First-principles data

r²SCAN predicts that B33 ZrNi (space group No. 63) has a volume of 16.5 Å³ per atom. When ZrNi (Cmcm) is measured, the volume is 16.65 Å³/atom (diffraction).
PBE+D3 gives Cu (space group Fm-3m) (+2% uniaxial strain along [111]) a volume of 11.4 Å³ per atom. Measurements on unstrained Cu (Fm-3m) find a volume of 11.81 Å³/atom (diffraction).
GGA-PBE predicts that cubic Au (space group No. 225) (4.5 GPa) has a volume of 17.4 Å³ per atom. Measurements on Au (Fm-3m) at ambient pressure find a volume of 16.96 Å³/atom (diffraction).
DFT-LDA predicts that trigonal CaAlSiH (space group No. 156) has a volume of 16.2 Å³ per atom.
MACE-MPA-0 (machine-learned potential) predicts that rock-salt TaC has a volume of 11.2 Å³ per atom. Measurements on TaC (Fm-3m) find a volume of 11.04 Å³/atom (diffraction).
GGA-PBEsol predicts that rhombohedral GeP₃ (space group No. 166) has a volume of 17.0 Å³ per atom. Experimentally, it has a volume of 17.81 Å³/atom (diffraction).
GGA-PBE predicts that trigonal NbMoN (space group No. 156) has a volume of 13.1 Å³ per atom.
MACE-MPA-0 (machine-learned potential) gives γ-CuTi-type ZrAg (9 GPa) a volume of 18.8 Å³ per atom. Experimentally, ZrAg (P4/nmm) at ambient pressure has a volume of 19.85 Å³/atom (diffraction).
DFT-LDA gives zinc-blende GaSb (space group F-43m) (at 3 GPa) a volume of 26.4 Å³ per atom.
GGA-PBEsol gives LiPt2 (space group Fd-3m) a volume of 16.5 Å³ per atom. Experiment gives LiPt2 (Fd-3m) a volume of 18.29 Å³/atom (diffraction).
SevenNet-l3i5+D3(BJ) (machine-learned potential) predicts that rock-salt SrO (space group Fm-3m) has a volume of 17.2 Å³ per atom. In experiments on it, the volume is 17.19 Å³/atom (298 K, diffraction).
GGA-PBEsol predicts that tetragonal W₇Ta (space group No. 115) has a volume of 16.1 Å³ per atom.
CHGNet 0.3.0 (machine-learned potential) gives cubic BeTe (space group No. 216) (+1% strain applied along the [111] axis) a volume of 22.6 Å³ per atom.
GGA-PBEsol gives alpha-alane (AlH₃) ((10-10) in-plane biaxial strain of -1%) a volume of 7.7 Å³ per atom. When unstrained AlH3 (Pnnm) is measured, the volume is 9.52 Å³/atom (293 K, diffraction).
GGA-PBEsol gives thortveitite-type Y₂Si₂O₇ a volume of 13.0 Å³ per atom. As measured, it has a volume of 12.91 Å³/atom (100 K, diffraction).
GGA-PBEsol predicts that rock-salt HfN (space group No. 225) (-0.8% strain applied along the [110] axis) has a volume of 11.4 Å³ per atom. In experiments on unstrained HfN (Fm-3m), the volume is 11.53 Å³/atom (diffraction).
r²SCAN predicts that YGaN2 (space group P-4m2) (-3% biaxial strain in the (001) plane) has a volume of 14.4 Å³ per atom.
SCAN gives c-BAs (+4.5% strain applied along the [111] axis) a volume of 14.1 Å³ per atom. In the lab, unstrained BAs (F-43m) shows a volume of 13.63 Å³/atom (diffraction).
GGA-PBE gives cubic ZnTe (space group No. 216) a volume of 29.5 Å³ per atom. When ZnTe (F-43m) is measured, the volume is 28.22 Å³/atom (diffraction).
GGA-PBEsol gives Pt2Si (space group I4/mmm) (-3% biaxial strain in the (001) plane) a volume of 14.9 Å³ per atom. Experiment gives unstrained Pt2Si (I4/mmm) a volume of 15.49 Å³/atom (diffraction).
GGA-PBEsol gives tetragonal AlIn (space group No. 123) a volume of 21.2 Å³ per atom.
r²SCAN predicts that cubic Rb₃Sb (space group No. 225) has a volume of 43.3 Å³ per atom.
GGA-PBEsol gives tetragonal MgZnO₂ (space group No. 123) a volume of 9.6 Å³ per atom.
GGA-PBEsol gives cubic CaAuAs (space group No. 216) a volume of 22.8 Å³ per atom.